Relaxed structures from a DFT study of Mn on Al's site in AlN (P63mc)

They can include metastable forms and reference structures, such as a clean host or a free molecule. Learned potentials proposed many of the starting structures, and made any amorphous part.

A periodic cell (Al31MnN32, charge -3, net moment 3 μB), relaxed in DD-RSH-CAM with forces of up to 0.11 eV/Å left:
64
Lattice="7.7677 2.6908 -4.9791 -1.5535 8.0724 -4.9791 7.7677 2.6908 4.9791" pbc="T T T"
N 7.803 9.831 -7.981
N 4.629 9.858 -8.002
Al 6.206 8.984 -7.454
Al 3.072 8.982 -7.421
N 7.714 6.434 -5.657
N 4.618 6.303 -5.564
N 6.185 8.993 -5.566
N 9.365 8.925 -5.537
N 3.089 8.995 -5.525
N 10.936 11.643 -5.531
Al 3.054 7.206 -4.962
Al 6.202 7.183 -5.001
Al 7.791 9.824 -5.017
Al 4.633 9.867 -4.966
Al 10.878 9.863 -4.955
Mn 7.931 4.388 -4.896
Al 9.298 7.041 -4.941
Al -0.116 7.26 -4.938
Al 12.537 12.644 -4.941
N 1.565 4.476 -3.085
N 4.661 4.49 -3.094
N 3.117 7.17 -3.056
N 6.208 7.169 -3.097
N 12.399 7.201 -3.094
N 7.76 9.831 -3.143
N 4.677 9.859 -3.085
N 10.852 9.879 -3.05
N 13.945 9.881 -3.094
N 10.934 4.473 -2.995
N 9.314 7.204 -3.026
N 7.729 4.503 -2.747
Al 3.115 3.583 -2.508
Al 9.317 3.597 -2.493
Al 4.671 6.271 -2.493
Al 7.768 6.293 -2.454
Al 10.861 6.278 -2.475
Al 6.223 8.96 -2.511
Al 12.406 8.982 -2.477
Al 6.199 3.58 -2.449
Al 1.576 6.247 -2.446
Al 3.151 8.966 -2.439
Al 9.292 8.992 -2.444
N 1.795 0.751 -0.82
N 13.816 6.247 -0.679
N 3.153 3.617 -0.637
N 9.367 3.561 -0.562
N 4.664 6.275 -0.591
N 10.84 6.291 -0.586
N 6.212 8.907 -0.641
N 9.296 8.965 -0.551
N 6.18 3.577 -0.541
N 7.76 6.311 -0.546
Al 7.776 4.48 -0.083
Al 2.977 1.844 0.048
Al 4.649 4.492 0.001
Al 10.923 4.485 -0.036
Al 6.203 7.177 -0.001
Al 9.307 7.196 0.011
Al 12.414 7.183 -0.021
N 7.76 4.489 1.849
N 10.901 4.509 1.838
Al 9.344 3.573 2.385
Al 6.202 3.596 2.48
Al 7.753 6.284 2.479

A periodic cell (Al31MnN32, charge +4, net moment 2 μB), relaxed in DD-RSH-CAM with forces of up to 0.15 eV/Å left:
64
Lattice="7.7677 2.6908 -4.9791 -1.5535 8.0724 -4.9791 7.7677 2.6908 4.9791" pbc="T T T"
N 4.658 9.858 -8.035
N 7.764 9.861 -8.04
Al 6.214 8.96 -7.455
N 7.772 6.264 -5.559
N 4.653 6.282 -5.547
N 3.093 8.97 -5.538
N 6.219 8.958 -5.547
N 9.314 8.959 -5.539
N 10.879 11.672 -5.538
Mn 7.761 4.486 -5
Al 3.102 7.176 -4.99
Al 9.373 7.183 -4.953
Al 4.67 9.871 -4.993
Al 7.754 9.872 -4.984
Al 10.88 9.862 -4.994
Al 12.449 12.505 -4.951
Al 4.62 4.519 -4.946
Al 6.165 7.192 -4.946
N 1.55 4.49 -3.059
N 4.656 4.487 -3.058
N 7.766 4.485 -3.128
N 10.876 4.489 -3.058
N 6.208 7.177 -3.059
N 9.327 7.184 -3.056
N 12.425 7.175 -3.057
N 4.653 9.865 -3.058
N 7.767 9.867 -3.06
N 10.872 9.868 -3.056
N 13.981 9.868 -3.058
N 3.104 7.176 -3.046
Al 3.104 3.591 -2.491
Al 6.17 3.564 -2.477
Al 9.362 3.563 -2.477
Al 1.546 6.276 -2.507
Al 4.664 6.276 -2.479
Al 7.764 6.327 -2.479
Al 10.883 6.283 -2.476
Al 3.105 8.974 -2.507
Al 6.211 8.969 -2.489
Al 9.316 8.977 -2.503
Al 12.433 8.967 -2.496
Al 10.869 11.659 -2.505
N 1.535 0.909 -0.576
N 3.115 3.591 -0.574
N 6.221 3.584 -0.589
N 9.317 3.59 -0.587
N 4.657 6.28 -0.565
N 7.773 6.273 -0.591
N 10.885 6.28 -0.565
N 13.994 6.279 -0.579
N 6.215 8.959 -0.576
N 9.314 8.979 -0.56
Al 3.136 1.834 0.027
Al 4.673 4.49 0.002
Al 7.766 4.485 -0.004
Al 10.862 4.492 -0.007
Al 6.216 7.162 0.002
Al 9.319 7.166 -0.013
Al 7.746 9.82 0.026
N 7.766 4.484 1.9
N 10.875 4.483 1.922
Al 6.216 3.597 2.421
Al 9.311 3.592 2.422
Al 7.76 6.271 2.422
